Simulation summary

cubic CuZr (Pm-3m, cubic), -1.5% biaxial strain in the (111) plane | PET-OMat-S (machine-learned potential) | mean atomic volume: 17.1 Å³ per atom
cubic Li3As (trilithium arsenide) (Fm-3m, cubic) | SevenNet-0 (machine-learned potential) | mean atomic volume: 14.3 Å³ per atom; vs experimental value: Li3As (P63/mmc): volume = 16.27 Å³/atom (diffraction)
15R-carborundum, +1% biaxial strain in the (0001) plane, other dimensions held | AM05 | CBM effective mass: 0.34 m₀; vs experimental value: unstrained SiC (15R, R3m): electron mass = 1 m_e
Ba2CaSn3O9 (P-3m1), on the lattice of Ba2CaTi3O9 | r2SCAN meta-GGA (remark: doubtful) | hole effective mass (harmonic mean over directions): 0.982 m₀